At the PET-OMAD-S (machine-learned potential) level, GaIn<sub>2</sub>Sb<sub>3</sub> [P3m1, #156] shows an elastic constant C44 of 19.48 GPa, a Poisson's ratio (Hill average) of 0.285, a Vickers hardness (empirical estimate) of 3.282 GPa, a longitudinal speed of sound in a polycrystal of 3.578 km/s, a transverse speed of sound in a polycrystal of 1.961 km/s and an elastic Debye temperature of 203.9 K.
At the r2SCAN+SOC level, LaOH [Fddd, #70] (P = 6 GPa) shows a volume of 16.4 Å³/atom.
At the DFT (LDA) level, rock-salt TaC [Fm-3m] (+1% uniaxial strain along [111]) shows a density of states within about 0.2 eV of the Fermi level of 0.327 states/eV per atom and a mean Fermi velocity of 9.251 10⁵ m/s.
According to DFT-PBE, ordered Na<sub>0.5</sub>Li<sub>0.5</sub>NbO<sub>2</sub> [P-3m1, #164] has a static dielectric constant of 13.5.
According to DFT-PBEsol, ZnGeAl [P4mm, #99] has a density of states within about 0.2 eV of the Fermi level of 0.376 states/eV per atom and a mean Fermi velocity of 10.14 10⁵ m/s.
In experiments on GeO2 (rutile, P42/mnm), the band gap is 4.68 eV. According to DFT-PBEsol, ideal β-cristobalite germanium(IV) oxide [Fd-3m, #227] has a calculated smallest direct gap of 2.821 eV.
According to DFT-PBEsol, AlGa<sub>5</sub>P<sub>6</sub> [P3m1, #156] (+4.5% [0001]/[1-100] shear strain) has an energy relative to the unstrained cell of 5.694 meV/atom and a shear stress of 1.987 GPa.
At the DFT-PBEsol level, AlScAs<sub>2</sub> [I4<sub>1</sub>/amd, #141] shows a volume of 19.2 Å³/atom.
At the PET-MAD-S 1.6+D3(BJ) (machine-learned potential) level, wurtzite InN [P63mc] (-2.25% biaxial strain in the (10-10) plane) shows a lowest optical phonon at the zone centre (negative if imaginary) of 85.89 cm⁻¹.
According to PBE+U, RbLiMnO3 [Cmcm] has a lattice constant a of 5.620 Å, a lattice constant b of 10.22 Å and a lattice constant c of 5.485 Å.
According to DFT-PBEsol, CaSc2FeO6 [R-3] has a magnetic moment of 0.20 μB/atom.
At the DFT-r2SCAN level, RbGeBr2I [P4/mmm] (at 4 GPa) shows a volume of 31.4 Å³/atom.
At the mBJ level, Zn5S3Se2 [Cm] (+3% uniaxial strain along [001], other dimensions held) shows a calculated band gap of 3.02 eV.
According to DFT-PBEsol, V<sub>2</sub>CO [R-3m, #166] ((0001) in-plane biaxial strain of -1%) has a volume of 9.0 Å³/atom.
Experimentally, NaO4I (I41/a) has a refractive index of 1.705 (powder, at 589 nm, in the basal plane, grain immersion in white light). At the DFT-PBE level, scheelite-type NaO<sub>4</sub>I shows a lowest optical phonon at the zone centre (negative if imaginary) of 83.43 cm⁻¹, a mean electronic relative permittivity of 3.115 and a long-wavelength refractive index (mean over directions) of 1.765.
At the DFT-PBEsol level, a sheet of Sc2SeTe2 shows an ionization potential of 5.16 eV.
According to WC, cubic PbTiO3 [Pm-3m] has a calculated band gap of 1.56 eV.
According to PET-MAD-S 1.6 (machine-learned potential), ordered In<sub>0.5</sub>Ga<sub>0.5</sub>P<sub>0.5</sub>As<sub>0.5</sub> [Cm, #8] has a volume of 24.2 Å³/atom.
According to PET-OMat-S (machine-learned potential), Al<sub>4</sub>CoMo [R-3m, #166] (remark: doubtful: it relaxed to a cell whose proportions differ from the given one's by over 8%) has a formation energy of 0.02 eV/atom.
According to PET-MAD-S 1.6 (machine-learned potential), Al2NP [P3m1] has a shear modulus (Hill average) of 67.60 GPa, a Young's modulus (Hill average) of 171.4 GPa, an elastic constant C11 of 203.3 GPa, an elastic constant C12 of 71.64 GPa, an elastic constant C13 of 73.32 GPa and an elastic constant C33 of 274.7 GPa.
Experiment gives unstrained GaN (P63mc) a volume of 11.52 Å³/atom (diffraction). According to RPBE, wurtzite GaN [P63mc] (+1.5% uniaxial strain along [11-20]) has a volume of 12.1 Å³/atom.
At the DFT-PBE level, ordered Hf<sub>0.5</sub>Zr<sub>0.5</sub>O<sub>2</sub> [Pban, #50] shows a lattice constant a of 5.108 Å, a lattice constant b of 5.261 Å, a lattice constant c of 5.108 Å, a density of 8.074 g/cm³, a mean distance to the nearest neighbour of 2.074 Å and a shortest distance from Zr to its first shell of neighbours of 2.078 Å.
According to DFT-PBE, Nd<sub>4</sub>PbSrO<sub>8</sub> [Amm2, #38] (remark: doubtful) has a hole mass (harmonic mean over directions) of 7.334 m_e.
At the PBEsol+D3(BJ) level, AlB3As4 [Imm2] (remark: doubtful) shows a density of states within about 0.2 eV of the Fermi level of 0.062 states/eV per atom.